DFT results

Sr-Zn-Al compound Sr3Zn2Al3 in Cmcm, no. 63 by DFT-r2SCAN -> volume per atom 27 A^3/atom
Ca-Pd-Sn compound Ca3Pd2Sn3 in C2/m, no. 12 by DFT-r2SCAN -> volume per atom 25 A^3/atom
NaInSe2O8 in C2/m, no. 12 by DFT-r2SCAN -> volume per atom 14 A^3/atom
Lu2Ba3O5Te in P4/mmm, no. 123 by DFT-r2SCAN -> volume per atom 20 A^3/atom
La2Zn2O5 (lanthanum zinc oxide) in Pnma, no. 62 by DFT-r2SCAN -> volume per atom 14 A^3/atom
BaGeAs2 in I-42d, no. 122 by r2SCAN+rVV10 -> volume per atom 28 A^3/atom
Ca-Pd-In compound CaPd3In6 in P2_1/m, no. 11 by DFT-r2SCAN -> volume per atom 22 A^3/atom
BiCeOSe2 in P4/nmm, no. 129 by DFT-r2SCAN -> volume per atom 24 A^3/atom
Eu2LuS3 (europium lutetium sulfide) in P-3m1, no. 164 by DFT-r2SCAN -> volume per atom 23 A^3/atom
Th3PN6 in Cmc2_1, no. 36 by DFT-r2SCAN -> volume per atom 15 A^3/atom
Ca-Ag-Zn compound Ca5AgZn4 in P4/mmm, no. 123 by DFT-r2SCAN -> volume per atom 25 A^3/atom
C8H18I4Si2 in P-1, no. 2 by r2SCAN+rVV10 -> volume per atom 14 A^3/atom [lab value: volume 13.87 Å³/atom (293 K, diffraction)]
Ce-Ga-Al compound CeGa2Al2 in I4/mmm, no. 139 by DFT-r2SCAN -> volume per atom 20 A^3/atom
CaIr2Ga2 in I4/mmm by DFT-r2SCAN -> volume per atom 18 A^3/atom
CH3Cl in Cmc2_1, no. 36 by r2SCAN+rVV10 -> volume per atom 11 A^3/atom
Ti3Pd in Pm-3n by DFT-r2SCAN -> volume per atom 16 A^3/atom
Ca3Ag2 in P4/mbm by DFT-r2SCAN -> volume per atom 29 A^3/atom
Sc-Rh compound Sc2Rh in Fd-3m, no. 227 by DFT-r2SCAN -> volume per atom 19 A^3/atom
Sc2Zn3Ge (scandium zinc germanide) in Fmmm, no. 69 by DFT-r2SCAN -> volume per atom 17 A^3/atom
Mo2Fe3Ge (molybdenum iron germanide) in R-3m, no. 166 by DFT-r2SCAN -> volume per atom 13 A^3/atom
LiCeHf2N4 (lithium cerium hafnium nitride) in Cmcm, no. 63 by DFT-r2SCAN -> volume per atom 12 A^3/atom
Ce-Zn-In compound CeZnIn in P6_3/mmc, no. 194 by DFT-r2SCAN -> volume per atom 25 A^3/atom
C10H10N4 in P-1, no. 2 by r2SCAN+rVV10 -> volume per atom 9 A^3/atom [lab value: volume 9.26 Å³/atom (203 K, diffraction)]
CaZnSi (calcium zinc silicide) in P6_3/mmc, no. 194 by DFT-r2SCAN -> volume per atom 21 A^3/atom